Simulation summary

Crystal	Symmetry	System	experimental value	Method	Remark	Result
Pd5SnSe2	I4/mmm	-1.5% (001) biaxial strain	-	HSE06+D3(BJ)	-	theoretical VBM–CBM gap 0.00 eV
MoPt2Cu	P4/mmm	-	-	EAM (force field)	-	Hill shear modulus 47.29 GPa; Hill-averaged Young's modulus 131.3 GPa; elastic stiffness c11 297.1 GPa; elastic stiffness c12 122.3 GPa; elastic stiffness c13 179.5 GPa; elastic stiffness c33 207.4 GPa
Pd4Ni	I4/mmm	-	-	PBEsol	without LO-TO splitting	maximum zone-center phonon frequency (no LO-TO splitting) 247 1/cm
chalcopyrite AgGaSe2	-	+2.4% axial strain along [110] at fixed cross-section	unstrained AgGaSe2 (I-42d): band gap 1.83 eV	DD-r2SCANH	-	theoretical minimum direct band gap 1.507 eV
Zr2TeS	Pmc2_1	-	-	MACE-MPA-0 (machine-learned potential)	-	V/N 22.2 Å³/atom
ZnInGaSe4	I-4	-	-	PBEsol	-	V/N 24.9 Å³/atom
K2Te	Fm-3m	+4.5% uniaxial strain along [001]	-	PBEsol	without LO-TO splitting	maximum zone-center phonon frequency (no LO-TO splitting) 111 1/cm
Ti3VNiZn	Imm2	-	-	r2SCAN+rVV10	-	mean density of states in a window of roughly ±0.4 eV centred on EF 0.907 states/eV per atom
Cd2MgS2Te	P3m1	-	-	r²SCAN	-	lowest optical phonon frequency at Γ (imaginary shown as negative) 32.83 1/cm; isotropic average of the lattice thermal conductivity tensor at 300 K 6.050 W/mK; basal-plane (⊥ c) lattice thermal conductivity at T = 300 K 6.987 W/mK; c-axis lattice thermal conductivity at 300 K 4.176 W/mK; lattice thermal conductivity (κxx + κyy + κzz)/3 at 300 K with one isotope per element 6.236 W/mK
Sc2ZnAl3	P6_3/mmc	-	-	r²SCAN	-	formation energy per atom -0.51 eV/atom
Sr2MnO2Cl2	I4/mmm	+1.6% axial strain along [001] at fixed cross-section	-	MS1	-	largest local spin magnetic moment μ_spin 4.482 μ_B
VCo2Zn	P4/mmm	applied [110]–[001] shear of +3%	-	r²SCAN	-	nearest-neighbor distance averaged over all atoms 2.402 angstrom; minimum distance from Zn to its nearest neighbors 2.480 angstrom; first-shell Zn bond distance (max.) 2.888 angstrom
tetragonal PbTiO3	P4mm	+2% axial strain along [100] at fixed cross-section	-	PBEsol	-	E_strained − E_unstrained 3.593 meV per atom; stress along the uniaxial loading direction (positive for tension) 4.401 GPa
Ti2MoZr6N3	C2/m	-3% uniaxial strain along [010], other dimensions held	-	r²SCAN	-	mean density of states in a window of roughly ±0.4 eV centred on EF 0.673 states/eV per atom; E_strained − E_unstrained 9.767 meV per atom; stress along the uniaxial loading direction (positive for tension) -6.255 GPa
AlN	R3m	-	AlN (F-43m): highest zone-centre phonon 646 cm⁻¹ (film, infrared spectroscopic ellipsometry)	PET-OMAD-S (machine-learned potential)	without LO-TO splitting	maximum zone-center phonon frequency (no LO-TO splitting) 836 1/cm
SnMgSe2	P6_3mc	[1-100] axis strained uniaxially by -0.8%	-	HSE06	-	theoretical VBM–CBM gap 1.43 eV
27R-SiC	R3m	[0001] axis strained uniaxially by -1%	unstrained SiC (27R, R3m): a = 3.08, c = 68 Å, density 3.21 g/cm³	r²SCAN	-	a 3.081 angstrom; length of lattice vector c 67.32 angstrom; ρ_calc 3.249 g cm⁻³; nearest-neighbor distance averaged over all atoms 1.878 angstrom; minimum distance from Si to its nearest neighbors 1.875 angstrom; first-shell Si bond distance (max.) 1.884 angstrom
AgGaCl3Br	P1	-	-	PET-OMAD-S (machine-learned potential)	without LO-TO splitting	maximum zone-center phonon frequency (no LO-TO splitting) 351 1/cm
Ba2PdAuP2	P-6m2	at 4 GPa	-	rev-vdW-DF2	-	V/N 24.0 Å³/atom
Au3In	I4/mmm	-	Au3In (Pmmn): volume 17.98 Å³/atom (diffraction)	HSE06	-	V/N 18.4 Å³/atom
Al3P2As	I-4m2	+1% biaxial strain in the (110) plane	-	LDA	-	E_strained − E_unstrained 1.560 meV per atom; average of the two in-plane principal stresses (tension taken as positive) 1.198 GPa
Ag2NaTa3O9	P-3m1	-	-	r2SCAN-L	-	reciprocal of the direction-averaged inverse hole effective mass 1.830 m0
Pb5CdS6	P-3m1	-	-	MGGAC	-	reciprocal of the direction-averaged inverse hole effective mass 0.241 m0
Ti2GaB6	R-3m	-	-	PBEsol	-	formation energy per atom -0.54 eV/atom